At the HSEsol level, rock salt calcium monotelluride shows a mean atomic volume of 31.5 A^3/atom. Experiment gives CaTe (Fm-3m) a volume of 31.93 Å³/atom (diffraction).

According to HSE06+D3, gamma-cuprous bromide [F-43m, no. 216] (remark: without LO-TO splitting) has a top zone-centre optical mode of 149 cm-1. As measured, it has a highest zone-centre phonon of 135 cm⁻¹ (77 K, inelastic neutron scattering).

At the LAK level, NaCl-type ytterbium monotelluride shows a C33 of 99.2 GPa, a C44 of 22.7 GPa and a C66 of 22.7 GPa.

At the revTPSS level, B19 TiPt [Pmma] shows an E_form of -0.91 eV atom⁻¹.